Calculated properties

compound & space group & case & functional & result & observed \\
\hline
Cu$_2$PbGeS$_4$ & I$\bar{4}$ & +2.4% biaxial strain in the (001) plane & LDA & computed energy band gap 0.5 eV & unstrained Cu2PbGeS4 (P31): band gap 1.55 eV (powder, diffuse reflectance) \\
Li$_3$PS$_4$ & I$\bar{4}$2m & +2% uniaxial strain along [110] & PET-OMat-S (machine-learned potential) & atomic volume 20 Å^3/atom & - \\
CuBiS$_2$ & P3m1 & - & GGA-PBEsol & atomic volume 23 Å^3/atom & CuBiS2 (Pnma): volume 21.85 Å³/atom (diffraction) \\
Gd9W4Sb & P63/mmc & - & PBE+U & lattice constant a 9.746 Å; lattice constant c 9.294 Å & - \\
SrAl$_2$TiO$_6$ & I$\bar{4}$2m & - & HSE03 & computed energy band gap 2.5 eV & - \\
CsLuS2O8 & C2/m & +1.5% biaxial strain in the (100) plane & GGA-PBE & electron band mass 0.54 m0 & - \\
Mg$_3$ZnO$_4$ & Pmmm & -3% uniaxial strain along [100], other dimensions held & GGA-PBEsol & nearest-neighbor distance averaged over all atoms 2.076 Å; minimum first-shell coordination distance d$_{min}$ of Zn 2.108 Å; longest Zn bond length in the first coordination shell 2.112 Å & - \\
BaAgAs & P63/mmc & +3% biaxial strain in the (10-10) plane, other dimensions held & r²SCAN & energy difference ΔE with respect to the unstrained lattice 16.26 meV atom⁻¹; mean in-plane normal stress in the tension-positive convention 3.029 GPa & - \\
GeReSe$_4$ & P3m1 & at 1.5 GPa & LDA & near-Fermi-level density of states (DOS, window half-width ≈ 0.2 eV) 0.692 states/eV per atom; spin polarization near the Fermi level 38.61 %; maximum site-projected spin moment 0.518 Bohr magnetons & - \\
AgPb & Pm$\bar{3}$m & - & r²SCAN & atomic volume 24 Å^3/atom & - \\
Ga$_2$PAs & P$\bar{4}$m2 & on the lattice of Al2PAs & WC & computed direct band gap 0.874 eV & GaP0.5As0.5 (alloy, F-43m): smallest direct gap 2.04 eV (polycrystal, 1e+17 carriers per cm³, 300 K, electroreflectance) \\
HfZrCl8 & P2 & +1.5% shear strain between [100] and [010] & PBE+D3(BJ) & computed energy band gap 3.6 eV & - \\
AlIn$_3$As$_4$ & P$\bar{4}$3m & - & r²SCAN & electron band mass 0.03 m0 & - \\
LiTi$_3$Se$_6$ & P$\bar{3}$m1 & +2.4% biaxial strain in the (0001) plane, other dimensions held & PBE+D3(BJ) & computed energy band gap 0.0 eV & - \\
HfZrN$_2$ & P$\bar{6}$m2 & -1.2% biaxial strain in the (0001) plane & LDA+SOC & near-Fermi-level density of states (DOS, window half-width ≈ 0.2 eV) 0.268 states/eV per atom & - \\
Ti$_2$SiGe & Immm & - & AM05 & atomic volume 15 Å^3/atom & - \\
B2 NiAl & - & -3% biaxial strain in the (110) plane, other dimensions held & GGA-PBE & nearest-neighbor distance averaged over all atoms 2.431 Å; minimum first-shell coordination distance d$_{min}$ of Al 2.431 Å; longest Al bond length in the first coordination shell 2.481 Å & - \\
HCdSeCl & P63mc & - & GGA-PBE & atomic volume 25 Å^3/atom & - \\
MgGeO$_3$ & I4/mcm & at 2.5 GPa & GGA-PBE & electron band mass 0.30 m0 & - \\
hcp Ti & - & - & EAM (force field) & atomic volume 18 Å^3/atom & volume 17.66 Å³/atom (diffraction) \\
inverse spinel Fe$_3$O$_4$ & - & - & GGA-PBE & magnetization M 0.6 μB per atom & saturation moment per atom 0.571 μB (cubic) \\
Pb$_2$ZrTiO$_6$ & P4mm & +2.4% biaxial strain in the (001) plane & LDA & directional harmonic mean hole mass ⟨1/m$_h$*⟩⁻¹ 0.533 m0 & - \\
HfTi$_3$O$_8$ & C222 & - & GGA-PBEsol & electron band mass 0.66 m0 & - \\
TaMo & Cmmm & - & PET-OMat-S (machine-learned potential) & B$_0$ 220 GPa & - \\